Calculated properties

Compound & Space group & System & Theory & Remark & Result & expt. \\
\hline
Ga2SrTe4 & Cccm & substitutional Ba impurity at the Sr site (Ba(Sr)), 1 in 4 & SG4 & - & calculated largest eigenvalue gap in the neighborhood of the Fermi level 0.520 eV; calculated energy gap between occupied and unoccupied states 0.520 eV & undoped Ga2SrTe4 (I4/mcm): band gap 0.93 eV (powder, 295 K, diffuse reflectance) \\
CuS3ScSn & P2_1/m & neutral interstitial Sn (Sn(i)), 36-atom cell & RS-DDH & doubtful: the cell, or its vacuum, may be too small for this result & calculated largest eigenvalue gap in the neighborhood of the Fermi level 0.603 eV; calculated energy gap between occupied and unoccupied states 0.603 eV & - \\
Sn2Pt2S7Te & Cm & - & vdW-DF-C09 & - & calculated largest eigenvalue gap in the neighborhood of the Fermi level 0.451 eV; calculated energy gap between occupied and unoccupied states 0.451 eV & - \\
CsRbTe & P4/nmm & substitutional Sb impurity at the Te site (Sb(Te)), 1 in 8 & TM & - & calculated largest eigenvalue gap in the neighborhood of the Fermi level 0.894 eV; calculated energy gap between occupied and unoccupied states 0.122 eV & - \\
ramsdellite O2Ti & Pnma & substitutional Na impurity at the Ti site (Na(Ti)), 1 in 8 & PBE0 & - & calculated largest eigenvalue gap in the neighborhood of the Fermi level 2.726 eV; calculated energy gap between occupied and unoccupied states 2.726 eV; net spin magnetisation per cell 3 μB; maximum site-projected spin moment 1.018 μB & undoped O2Ti (phase not stated): band gap 3.0 eV (bulk) \\
Cd3SnTe4 & I-42m & neutral missing Sn atom (v(Sn)), 32-atom cell & HSE06 & doubtful & calculated largest eigenvalue gap in the neighborhood of the Fermi level 0.685 eV; net spin magnetisation per cell 0.500 μB; maximum site-projected spin moment 0.072 μB & - \\
Cl5Cs2Ni & I4mm & neutral missing Cl atom (v(Cl)) (site 2 of 2), 32-atom cell & N12 & - & calculated largest eigenvalue gap in the neighborhood of the Fermi level 0.341 eV; calculated energy gap between occupied and unoccupied states 0.054 eV & - \\
Cu2F2H3KO8P2 & C2/m & neutral missing O atom (v(O)) (site 1 of 3), 36-atom cell & HSE06 & doubtful: the run may have ended in a false, metastable or unconverged electronic or spin state & calculated largest eigenvalue gap in the neighborhood of the Fermi level 2.092 eV; calculated energy gap between occupied and unoccupied states 2.092 eV & - \\
BaBrCl & Pnma & neutral missing Br atom (v(Br)), 24-atom cell & HSE06 & - & calculated largest eigenvalue gap in the neighborhood of the Fermi level 4.434 eV; calculated energy gap between occupied and unoccupied states 0.874 eV; net spin magnetisation per cell 1 μB; maximum site-projected spin moment 0.038 μB & - \\
Ba2Mg2OSb2 & P6_3/mmc & neutral missing O atom (v(O)), 42-atom cell & WC & doubtful & calculated largest eigenvalue gap in the neighborhood of the Fermi level 0.434 eV & - \\
chalcopyrite AgGaSe2 & I-42d & Rh substituting for Ag, 1 in 8 & HSE12 & - & calculated largest eigenvalue gap in the neighborhood of the Fermi level 1.176 eV; calculated energy gap between occupied and unoccupied states 1.176 eV; net spin magnetisation per cell 0.001 μB; maximum site-projected spin moment 0.001 μB & undoped AgGaSe2 (I-42d): band gap 1.83 eV (direct) \\
tetragonal BaO2 & I4/mmm & - & TM & - & calculated largest eigenvalue gap in the neighborhood of the Fermi level 2.082 eV; calculated energy gap between occupied and unoccupied states 2.082 eV & - \\
H5PtRb3 & P4/mbm & neutral interstitial Rb (Rb(i)), 36-atom cell & TM & - & calculated largest eigenvalue gap in the neighborhood of the Fermi level 2.638 eV; calculated energy gap between occupied and unoccupied states 0.000 eV & - \\
C2MgO6Sn & R-3 & - & DSH & - & calculated largest eigenvalue gap in the neighborhood of the Fermi level 6.245 eV; calculated energy gap between occupied and unoccupied states 6.245 eV & - \\
La2O6SrZr & R3 & substitutional Ti impurity at the Zr site (Ti(Zr)), 1 in 4 & TPSSh & - & calculated largest eigenvalue gap in the neighborhood of the Fermi level 4.713 eV; calculated energy gap between occupied and unoccupied states 4.713 eV & - \\
CrF6GaIn & C2 & neutral missing F atom (v(F)) (site 1 of 3), 27-atom cell & DD-r²SCANH & - & calculated largest eigenvalue gap in the neighborhood of the Fermi level 4.649 eV; calculated energy gap between occupied and unoccupied states 4.649 eV; net spin magnetisation per cell 11 μB; maximum site-projected spin moment 3.394 μB & - \\
Ga2TeSe & P-1 & Cd substituting for Ga (site 3 of 4), 1 in 16 & B3LYP & doubtful & calculated largest eigenvalue gap in the neighborhood of the Fermi level 0.351 eV; calculated energy gap between occupied and unoccupied states 0.000 eV; net spin magnetisation per cell 0.500 μB; maximum site-projected spin moment 0.061 μB & GaTe0.5Se0.5 (alloy, monoclinic, C2/m): band gap 1.8 eV (nanostructure, photoluminescence) \\
AsP3 & R3 & neutral missing P atom (v(P)), 36-atom cell & RS-DDH & - & calculated largest eigenvalue gap in the neighborhood of the Fermi level 0.611 eV; calculated energy gap between occupied and unoccupied states 0.611 eV; net spin magnetisation per cell 1 μB; maximum site-projected spin moment 0.252 μB & - \\
Mg3Cd3S5Te & Cm & - & r2SCAN & - & calculated largest eigenvalue gap in the neighborhood of the Fermi level 1.671 eV; calculated energy gap between occupied and unoccupied states 1.671 eV & - \\
S3SeZn4 & P6_3mc & - & HSE06 & - & calculated largest eigenvalue gap in the neighborhood of the Fermi level 2.732 eV; calculated energy gap between occupied and unoccupied states 2.732 eV & - \\
alpha-CuInSe2 & - & substitutional W impurity at the In site (W(In)), 1 in 10 & HSE06 & - & calculated largest eigenvalue gap in the neighborhood of the Fermi level 0.272 eV; calculated energy gap between occupied and unoccupied states 0.000 eV; net spin magnetisation per cell 1.005 μB; maximum site-projected spin moment 0.838 μB & undoped CuInSe2 (chalcopyrite, I-42d): band gap 1.0 eV (298 K) \\
β-Ge3N4 & P63/m & - & r²SCAN+D3(BJ) & - & calculated largest eigenvalue gap in the neighborhood of the Fermi level 2.747 eV; calculated energy gap between occupied and unoccupied states 2.747 eV & - \\
Br9Nb2S4Tl5 & C2/m & - & HSE06 & - & calculated largest eigenvalue gap in the neighborhood of the Fermi level 2.684 eV; calculated energy gap between occupied and unoccupied states 2.684 eV & - \\
BaCl2H2O7 & C2/c & - & HSE06 & - & calculated largest eigenvalue gap in the neighborhood of the Fermi level 7.239 eV; calculated energy gap between occupied and unoccupied states 7.239 eV & - \\
AgS2Y & P2_12_12_1 & substitutional Zr impurity at the Y site (Zr(Y)), 12.5% Zr & r²SCAN+D3(BJ)-ATM & - & calculated largest eigenvalue gap in the neighborhood of the Fermi level 1.490 eV; calculated energy gap between occupied and unoccupied states 0.000 eV & - \\
NbS3-I & P-1 & - & SOGGA & - & calculated largest eigenvalue gap in the neighborhood of the Fermi level 0.262 eV; calculated energy gap between occupied and unoccupied states 0.262 eV & band gap 1.0 eV (photoconduction edge) \\
Sr3GeO5 & P-43m & neutral Ge vacancy, 36-atom cell & HSE06 & - & calculated largest eigenvalue gap in the neighborhood of the Fermi level 2.412 eV; calculated energy gap between occupied and unoccupied states 2.412 eV; net spin magnetisation per cell 4 μB; maximum site-projected spin moment 0.720 μB & - \\
Al2Ga3N6Sc & P-4m2 & neutral antisite Ga on the Al sublattice (Ga(Al)), 48-atom cell & DSH & - & calculated largest eigenvalue gap in the neighborhood of the Fermi level 4.154 eV; calculated energy gap between occupied and unoccupied states 4.154 eV & - \\
tetragonal O3PbTi & P4mm & substitutional Rh impurity at the Pb site (Rh(Pb)), 1 in 8 & mBJ & - & calculated largest eigenvalue gap in the neighborhood of the Fermi level 1.215 eV; calculated energy gap between occupied and unoccupied states 0.000 eV & - \\
N16ReSi11 & P1 & - & HSE06 & - & calculated largest eigenvalue gap in the neighborhood of the Fermi level 1.763 eV; calculated energy gap between occupied and unoccupied states 1.763 eV & - \\
Cl6LiOs & C2/m & - & HSE06 & - & calculated largest eigenvalue gap in the neighborhood of the Fermi level 1.916 eV; calculated energy gap between occupied and unoccupied states 1.916 eV; maximum site-projected spin moment 1.886 μB & - \\
BaSSe2 & P-42_1m & substitutional Ca impurity at the Ba site (Ca(Ba)), 1 in 8 & HSE06 & - & calculated largest eigenvalue gap in the neighborhood of the Fermi level 1.990 eV; calculated energy gap between occupied and unoccupied states 1.990 eV & - \\